DFT results

With WC, we obtain for half-Heusler TaIrGe (on the lattice of TaIrSi) a calculated band gap E_g of 0.88 eV. Measurements on unstrained TaIrGe (cubic half-Heusler (LiAlSi-type), F-43m) find a band gap of 1.64 eV (ceramic, 300 K, UV-vis diffuse reflectance).
With DFT (r2SCAN), we obtain for PdSn (No. 194) (on the lattice of AuSn) a lowest Γ-point phonon frequency excluding acoustic modes (imaginary reported as negative) of 58.96 cm-1, a phonon resistivity ρ_ph perpendicular to c at T = 300 K of 12.91 μΩ-cm, a c-axis electron-phonon resistivity at 300 K of 31.90 μΩ-cm, an electron-phonon coupling constant λ of 0.695 and a mean free path of electrons at 300 K of 6.618 nm.
With r2SCAN-L, we obtain for FeGaSn (No. 216) (remark: not the ground state; doubtful) an electronic density of states near the Fermi level (within about 0.2 eV) of 1.001 states/eV per atom and a Fermi velocity averaged over the Fermi surface of 3.776 10⁵ m/s.
With r2SCAN+rVV10, we obtain for SnNbS3Se (P3m1) (remark: without LO-TO splitting) a highest optical phonon frequency at Γ of 366 cm-1.
Calculations on LiBaBi (No. 187) with PET-MAD-S 1.6 (machine-learned potential) yield a B_0 of 24 GPa.
Calculations on LaAg₂Al₂ (No. 139) with PET-OMAD-S (machine-learned potential) (remark: doubtful: it relaxed to a cell whose proportions differ from the given one's by over 8%) yield a V/N of 20.7 Å³ per atom.
With SevenNet-l3i5+D3(BJ) (machine-learned potential), we obtain for CdSbO2F (P21/m) (+1% biaxial strain in the (100) plane) a lowest Γ-point phonon frequency excluding acoustic modes (imaginary reported as negative) of -56.95 cm-1.
With optB88-vdW, we obtain for GaAlNAs (P-4m2) a calculated band gap E_g of 0.00 eV.
With DFT (LDA), we obtain for Ga5N2As3 (Imm2) a V/N of 17.1 Å³ per atom.
With DFT (PBEsol), we obtain for Mg₃CdS₄ (No. 166) a V/N of 18.0 Å³ per atom.
With DFT (r2SCAN), we obtain for Sr2PdGe (Amm2) (on the lattice of Ba2PdGe) an avg. NN distance r_NN of 2.885 Å and a mean distance between the strontium site and the 13 closest atoms of 3.762 Å.
With r2SCAN+D3(BJ)-ATM, we obtain for Na2ScSbTe4 (P2/m) a hole effective mass (harmonic mean over directions) of 0.282 m_e.
With DFT (r2SCAN), we obtain for MgHfF₆ (No. 148) (on the lattice of MgTiF6) a lowest Γ-point phonon frequency excluding acoustic modes (imaginary reported as negative) of 120.4 cm-1.
With r2SCAN+D3(BJ), we obtain for Sb₂O₃ (No. 14) (-3.6% biaxial strain in the (010) plane) (remark: doubtful: it relaxed to a cell whose proportions differ from the given one's by over 8%) an average in-plane normal stress (+ tensile, − compressive) of -3.299 GPa.
Calculations on TiSn₂O₆ (No. 162) with r2SCAN+rVV10 yield a V/N of 11.2 Å³ per atom.
With vdW-DF-C09, we obtain for Sc3Pt2In (P4/mmm) a V/N of 18.8 Å³ per atom.
Calculations on TiAlMoNi (No. 35) with DFT (PBEsol) yield an electronic density of states near the Fermi level (within about 0.4 eV) of 0.862 states/eV per atom and a highest Γ-point phonon frequency of the simulation cell of 344.3 cm-1.
Calculations on K₂CdF₆ (No. 225) with hybrid DFT (HSE06) yield a V/N of 16.8 Å³ per atom.
With DFT (PBEsol), we obtain for In₄Al₂As₃Sb₃ (No. 156) a modulus of rigidity (Hill average) of 25.21 GPa, an aggregate Young's modulus Y (VRH) of 65.12 GPa, an elastic tensor component C11 of 90.15 GPa, an elastic tensor component C12 of 36.19 GPa, an elastic tensor component C13 of 29.44 GPa and an elastic tensor component C33 of 98.42 GPa.
With DFT (PBEsol), we obtain for LiMgLaPd₂ (No. 119) (+0.8% uniaxial strain along [100]) an electronic density of states near the Fermi level (within about 0.2 eV) of 0.483 states/eV per atom, a total energy per atom referenced to zero strain of 0.219 meV atom⁻¹ and a stress along the uniaxial loading direction (positive for tension) of 0.474 GPa.
With hybrid DFT (HSE06), we obtain for LaYTa₂O₈ (No. 3) a V/N of 13.0 Å³ per atom.
Calculations on Ti2HfBi (P4/mmm) with hybrid DFT (HSE06) yield a B_0 of 119 GPa.
Calculations on CdHg3STe3 (Amm2) (+1.6% biaxial strain in the (001) plane, other dimensions held) with Stillinger-Weber (force field) yield a lowest Γ-point phonon frequency excluding acoustic modes (imaginary reported as negative) of 42.50 cm-1.
With DFT (r2SCAN), we obtain for LaY₂Cd₃ (No. 164) a ρ_calc of 6.548 g/cm^3, an avg. NN distance r_NN of 3.225 Å, a lattice parameter along the a axis of 5.389 Å, a c-axis length of 6.595 Å, an average distance d_avg from La to the 8 nearest atoms of 3.299 Å and an average distance d_avg from Y to the 8 nearest atoms of 3.300 Å.